[DFT (r2SCAN)] TiAl (titanium aluminide) [P-6m2], (11-20)-plane biaxial strain: -1.6%: lowest optical phonon at the zone centre (negative if imaginary) = 176.8 cm⁻¹
[DFT (LDA)] Ti2Ni [I4/mcm]: formation energy = -0.30 eV per atom [observed: Ti2Ni (cubic, Fd-3m): formation enthalpy = -80.8 kJ/mol (298 K)]
[DFT-PBE] Ta2GaC MAX phase [P63/mmc], +1% uniaxial strain along [0001]: mean transverse strain = -0.339 %
[PET-MAD-S 1.6+D3(BJ) (machine-learned potential)] CdTe [P6222]: bulk modulus = 45 GPa [observed: CdTe (F-43m): bulk modulus = 43.7 GPa]
[SevenNet-0 (machine-learned potential)] ordered HgBr₀.₅I₀.₅ [I4mm], (110)-plane biaxial strain: +2%: volume = 39.2 Å³ per atom
[DFT-PBEsol] body-centered cubic gold: mean Fermi velocity = 14.06 10⁵ m/s, elastic constant C11 = 166.8 GPa, elastic constant C12 = 177.0 GPa, elastic constant C44 = 72.39 GPa
[GFN1-xTB (tight binding)] AlB5N6 [P3m1], +1% uniaxial strain along [1-100]: energy relative to the unstrained cell = 1.283 meV/atom, uniaxial stress, positive in tension = 6.061 GPa
[hybrid DFT (HSE06)] BaPbAl₄Te₈ [P422], (001)-plane biaxial strain: +3%: theoretical band gap = 2.08 eV
[DFT-PBE] Mn₃Pd₅Ni₆As₇ [P-6]: volume = 14.1 Å³ per atom
[PBE+D3(BJ)] Bi₃Te₂Se [P3m1], -4.5% strain applied along the [1-100] axis: volume = 31.4 Å³ per atom
[DFT (LDA)] YRu₃Si₂ [P6/mmm], (11-20)-plane biaxial strain: -0.5%: theoretical band gap = 0.00 eV
[DFT-PBEsol] CoNiIn₂ [P4/mmm]: density of states within about 0.2 eV of the Fermi level = 0.507 states/eV per atom, mean Fermi velocity = 5.016 10⁵ m/s, spin polarisation near the Fermi level = -2.75 %, shear modulus (Hill average) = 54.45 GPa, Young's modulus (Hill average) = 144.9 GPa, elastic constant C11 = 180.3 GPa
[DFT-PBEsol] PdPtCl₄ [Pc] (remark: doubtful): static dielectric constant = 6.8
[DFT-PBEsol] AuScZn2 [Fm-3m] (remark: without LO-TO splitting): highest zone-center phonon frequency = 250 cm⁻¹
[DFT (r2SCAN)] GaGe₂SbS₅, 2D form: mean distance to the nearest neighbour = 2.595 Å, height between the outermost atoms = 12.31 Å, lattice constant a = 3.755 Å, mean distance from the Ga site to its 6 nearest neighbours = 2.576 Å
[DFT (LDA)] SnSiGe2 [P-4m2] (remark: without LO-TO splitting): highest zone-center phonon frequency = 373 cm⁻¹
[mBJ] MgZn2O3 [Imm2] (remark: doubtful): hole mass (harmonic mean over directions) = 1.232 m_e
[DFT-PBE] Si [C2/m] (remark: doubtful: the gap is so narrow that the bands may be inverted): hole mass (harmonic mean over directions) = 0.241 m_e [observed: Si (phase not stated): hole mass = 0.16 m_e (smallest effective mass)]
[DFT-PBEsol] Al₃PAs₂ [P3m1]: mean electron effective mass = 0.32 electron masses
[PET-MAD-S 1.6 (machine-learned potential)] LiAc₄HgGe₂ [R-3m], +2% strain applied along the [0001] axis: volume = 30.7 Å³ per atom
[LAK] BaZrAl8 [C2/m] (remark: doubtful: it includes the strain energy of another functional's geometry): formation energy = -0.15 eV per atom
[WC] delta-molybdenum mononitride [P6₃mc], +2% strain along [0001], no Poisson relaxation: density of states within about 0.4 eV of the Fermi level = 0.431 states/eV per atom
[AM05] ordered Cs₀.₇₅Rb₀.₂₅F [Cmmm]: mean electron effective mass = 0.44 electron masses
[DFT-PBE] MnVN2 [R-3m], -1% uniaxial strain along [11-20]: density of states within about 0.2 eV of the Fermi level = 0.700 states/eV per atom, mean Fermi velocity = 3.545 10⁵ m/s, spin polarisation near the Fermi level = 9.30 %, largest spin moment on one atom = 2.612 μB, energy relative to the unstrained cell = 1.078 meV/atom, uniaxial stress, positive in tension = -3.704 GPa